DFT results

InLiO in P4/mmm, +1.5% biaxial strain in the (001) plane | MACE-MPA-0 (machine-learned potential) (remark: without LO-TO splitting) | highest Γ-point phonon frequency 362 1/cm
HfZrI4Cl4 in P2 | PBE+D3(BJ) | I-site bond distance averaged over the first neighbor shell 2.858 angstrom
Ag2Cu3NiSn2 in Pm, -1.2% biaxial strain in the (001) plane | GGA-PBE | a-axis lattice constant 4.964 angstrom | unit cell dimension b 4.406 angstrom | lattice parameter c 5.794 angstrom | mass per unit volume 9.210 g/cm³ | nearest-neighbor distance averaged over all atoms 2.655 angstrom | minimum distance from Cu to its nearest neighbors 2.589 angstrom
rock-salt GaAs in Fm-3m | GFN1-xTB (tight binding) | cell volume per atom 19.6 A^3/atom [lab value: GaAs (F-43m): volume 22.59 Å³/atom (diffraction)]
MnNiAsBr in P3m1, at 4 GPa | GGA-PBEsol | net spin moment 0.73 μB/atom
SnGeSi2O8 in Amm2 | r²SCAN (remark: doubtful: it includes the strain energy of another functional's geometry) | ΔE vs. Pmmm order -7.025 meV/atom
YInAlN3 in I4mm | GGA-PBE | theoretical band-gap energy 1.09 eV
Ge3Si in R-3m, +0.5% biaxial strain in the (0001) plane | GFN1-xTB (tight binding) (remark: without LO-TO splitting) | highest Γ-point phonon frequency 378 1/cm
TaN in P6_3/mmc, -3% biaxial strain in the (0001) plane | r²SCAN | strain perpendicular to the (0001) plane 1.121 %
SiO2 in Ama2, +2% biaxial strain in the (100) plane, other dimensions held | Vashishta (force field) | strain energy per atom 2.323 meV/atom | mean in-plane stress σ∥ (positive = tensile) 1.213 GPa
Li3P in Fm-3m | PW91 | Hill shear modulus 36.58 GPa | polycrystalline Young's modulus (Hill) 86.06 GPa | C11 66.53 GPa | C12 33.18 GPa | C44 61.45 GPa
WS2, sheet, +4.8% biaxial strain in its plane | GGA-PBEsol | E_vac − E_VBM 5.51 eV
AuHgSn8 in C222, -0.8% uniaxial strain along [100] | GGA-PBE (remark: doubtful) | density of states N(E) averaged over approximately EF ± 0.2 eV 0.363 states/eV per atom
cubic perovskite KNiF3 in Pm-3m | r²SCAN | cell volume per atom 12.8 A^3/atom
Sn2PtS6 in P-3m1 | PET-OMat-S+D3(BJ) (machine-learned potential) | lowest zone-centre optic mode frequency (negative when imaginary) 29.01 1/cm
RbLaS2 in R-3m, +1.6% uniaxial strain along [0001], other dimensions held | GGA-PBEsol | effective mass of electrons 0.65 m_e
MgO2 in R-3m | revPBE+D3(BJ) | cell volume per atom 10.3 A^3/atom
melonite (NiTe2), -3% uniaxial strain along [0001] | PBE+D3(BJ) | lowest zone-centre optic mode frequency (negative when imaginary) 83.73 1/cm
L12 TiZn3 in Pm-3m | rev-vdW-DF2 | bulk modulus B0 104 GPa
HfZr2NbO8 in Amm2 | SevenNet-l3i5 (machine-learned potential) | Hill shear modulus 37.32 GPa | polycrystalline Young's modulus (Hill) 104.0 GPa | ν (Hill average) 0.393 | longitudinal sound velocity vl (polycrystalline) 5.498 km/s | vt (polycrystal) 2.309 km/s | elastic-constant Debye temperature TD 344.4 K
WSSe, sheet | HSE06@PBE (remark: doubtful) | conduction band minimum below the vacuum level 3.80 eV
FeCoNi in I4mm | MEAM (force field) | bulk modulus B0 193 GPa [lab value: FeCoNi (alloy, Fm-3m): bulk modulus 177 GPa (from single-crystal sound velocities)]
CdZnTe2 in P3m1 | PET-OMAD-S (machine-learned potential) | bulk modulus B0 43 GPa
Tl-1201 (Ba2CuTlO5) | GGA-PBE (remark: doubtful) | density of states N(E) averaged over approximately EF ± 0.2 eV 0.652 states/eV per atom